DFT results

## RbGaGeBrCl5 in P1
DFT-PBEsol results
remark: doubtful: the cell and its end members may not have kept one structure
energy of mixing from RbGaGeBr6 and RbGaGeCl6 in the P312 structure: -1.886 meV/atom

## Cs$_{2}$AgBiCl$_{6}$ double perovskite, biaxially strained by -2.4% in the (001) plane
r2SCAN+D3(BJ)-ATM results
volume: 30.3 Å³ per atom
expt.: unstrained Cs2AgBiCl6 (Fm-3m): volume 31.43 Å³/atom (293 K, diffraction)

## cubic Pd$_{7}$Cd in Fm$\bar{3}$m, cubic, +1.2% [110] uniaxial strain
MACE-MPA-0 (machine-learned potential) results
volume: 16.1 Å³ per atom

## tetragonal ordered Sn$_{0.25}$Si$_{0.75}$ in P$\bar{4}$m2, tetragonal, +3% [100] uniaxial strain, lateral dimensions fixed
PET-MAD-S 1.6 (machine-learned potential) results
energy relative to the unstrained cell: 8.109 meV/atom
uniaxial stress, positive in tension: 3.688 GPa